{"compound": "AgHgS", "space_group": "#14", "method": "HSE06", "calculated minimum direct energy gap [eV]": 1.83}
{"compound": "MgTe", "space_group": "F-43m", "system": "start: r²SCAN", "method": "G₀W₀@r2SCAN", "min. E_g^dir (G0W0, r2SCAN start) [eV]": 4.36, "difference between the direct and fundamental band gaps (G0W0 from r2SCAN) [eV]": 0.03, "experiment": "band gap 3.67 eV (2 K)"}
{"compound": "Ho5Tl4 (30-34) surface", "space_group": "#193", "method": "GGA-PBEsol", "work function φ [eV]": 3.6}
{"compound": "Ba2Ti6O13 (110) surface", "space_group": "#12", "method": "r²SCAN", "surface energy σ [J/m2]": 1.0}
{"compound": "BaAg3Te3", "space_group": "#71", "method": "r2SCAN+rVV10", "G [GPa]": 10, "Young modulus [GPa]": 27}
{"compound": "Hf3TiC4", "space_group": "#221", "method": "r²SCAN", "D_calc [g/cm³]": 10.95, "energy above the lowest-energy combination of other phases [meV/atom]": 47, "E_coh [eV per atom]": 7.79, "D(E_F) [per eV per atom]": 0.12}
{"compound": "PrNiBi", "space_group": "#216", "method": "r²SCAN", "remark": "4f moments left out", "net magnetic moment μ [μ_B/atom]": 0.0}
{"compound": "Sr2CuAl7", "space_group": "#139", "method": "r²SCAN", "heat of formation [eV per atom]": -0.3}
{"compound": "1T-TiS2", "space_group": "P-3m1", "method": "r2SCAN+rVV10", "heat of formation [eV per atom]": -1.5, "experiment": "formation enthalpy -407.1 kJ/mol, or -1.4064 eV/atom (A (low-temperature solid), 298 K)"}
{"compound": "Hf4BN3", "space_group": "Pm-3m", "system": "temperature: 300", "method": "Boltzmann equation in PET-MAD, on a structure that the potential relaxed and DFT didn't", "phonon ⟨Γ/ω⟩ at room temperature (MLIP, BTE) [%]": 0.28, "MLIP-BTE fraction of phonon thermal conductivity arising from intermode tunneling at room temperature [%]": 1.25, "four-phonon scattering fraction for heat-carrying phonons at room temperature (BTE, MLIP) [%]": 37.3, "mean free path above which phonons carry half of the heat at room temperature (Boltzmann transport, machine-learned potential) [nm]": 68.3}
{"compound": "Hf2Ti3Si4 (113) surface", "space_group": "#92", "method": "r²SCAN", "surface energy σ [J/m2]": 2.4}
{"compound": "Hf6CoGa2", "space_group": "#189", "method": "GGA-PBEsol", "bulk modulus [GPa]": 129}
{"compound": "SnV2O6", "space_group": "#136", "method": "r2SCAN+rVV10", "heat of formation [eV per atom]": -2.4}
{"compound": "1T-ZrSe2 (0001) surface", "method": "r2SCAN+D4", "surface energy σ [J/m2]": 0.1}
{"compound": "Pd2Si", "space_group": "#189", "method": "r²SCAN", "cell volume per atom [Å³ per atom]": 14, "experiment": "volume 13.94 Å³/atom (diffraction)"}
{"compound": "NdZrIr", "space_group": "#62", "method": "r2SCAN, harmonic", "r2SCAN-calculated lowest optical vibrational frequency at Γ (minus sign for imaginary modes) [cm-1]": 52, "largest vibrational wavenumber at the Brillouin-zone centre (r2SCAN, LO shift omitted) [cm-1]": 206, "softest cell-doubling zone-boundary phonon in r2SCAN (imaginary frequencies given as negative) [cm-1]": 26, "r²SCAN minimum phonon frequency (negative if imaginary, otherwise set to 0) [cm-1]": 0, "r²SCAN maximum phonon frequency ω_max [cm-1]": 213, "average phonon frequency (r2SCAN) [cm-1]": 118}
{"compound": "SrPd2Pt3 (30-31) surface", "space_group": "#191", "method": "GGA-PBEsol", "work function φ [eV]": 4.4}
{"compound": "MgCd2S3", "space_group": "#36", "method": "G₀W₀@r2SCAN", "calculated minimum direct gap minus fundamental gap from G0W0, excluding exciton binding [eV]": 0.00}
{"compound": "LiCu2S2", "space_group": "P-3m1", "method": "r²SCAN", "D_calc [g/cm³]": 4.30, "energy above the lowest-energy combination of other phases [meV/atom]": 6, "E_coh [eV per atom]": 3.69, "D(E_F) [per eV per atom]": 0.64}
{"compound": "Ca(OH)2", "space_group": "P21/c", "method": "r2SCAN+U ΔSCF, scaled to measurement", "est. first 4f-to-5d transition energy of Ce(III) in absorption [eV]": 3.60}
{"compound": "Ti3NbIn2N2 (01-11) surface", "space_group": "#156", "method": "r²SCAN", "surface energy σ [J/m2]": 1.6}
{"compound": "AgCu2PSe4 (102) surface", "space_group": "#121", "system": "slab: large", "method": "r²SCAN", "hydrogen adsorption energy calculated with the r²SCAN functional [eV]": -0.51, "chlorine adsorption energy calculated with the r²SCAN functional [eV]": -0.53, "r²SCAN adsorption energy difference ΔE_H* − ΔE_Cl* [eV]": 0.01}
{"compound": "HgGaSbTe", "space_group": "R3m", "method": "r2SCAN+rVV10", "net magnetic moment μ [μ_B/atom]": 0.0}
{"compound": "Pd3As", "space_group": "#62", "system": "H_i defect", "method": "r²SCAN", "binding energy for single-H insertion [eV]": -0.23, "excess volume of the cell with one added H atom over the pristine cell [Å3]": 3.8, "change in the cell's net magnetic moment due to a single hydrogen interstitial [Bohr magnetons]": 0.00}
{"compound": "Pb2Y2O7", "space_group": "Fd-3m", "method": "G₀W₀@r2SCAN (with r2SCAN's spin-orbit coupling added)", "calculated min. direct gap (G0W0, incl. SOC) [eV]": 2.48, "calculated G0W0+SOC direct–fundamental gap difference [eV]": 0.00}
{"compound": "Sc4Ni3Ir", "space_group": "#229", "method": "r²SCAN", "cell volume per atom [Å³ per atom]": 16}
{"compound": "Ca3Cu3Ga8 (011) surface", "space_group": "#71", "method": "r²SCAN", "surface energy σ [J/m2]": 1.0}
{"compound": "Sc4TaN5", "space_group": "#166", "method": "r²SCAN", "cell volume per atom [Å³ per atom]": 11}
{"compound": "Zn2NBr", "space_group": "#33", "method": "r2SCAN+rVV10", "calculated electronic band gap [eV]": 2.5, "experiment": "band gap 3.28 eV"}
{"compound": "YSc2Sn", "space_group": "#63", "method": "r²SCAN", "net magnetic moment μ [μ_B/atom]": 0.0}
{"compound": "orthorhombic CaZrO3", "space_group": "Pnma", "system": "(100) surface", "method": "r2SCAN+rVV10", "surface energy σ [J/m2]": 1.6}
{"compound": "Zr4BN", "space_group": "#166", "method": "r²SCAN", "surface energy weighted by Wulff facet area fractions [J/m2]": 1.70, "flatness of the minimum-surface-energy crystal shape": 1.256, "elongation of the equilibrium crystal shape": 1, "5 nm particle formation energy [eV per atom]": -0.557}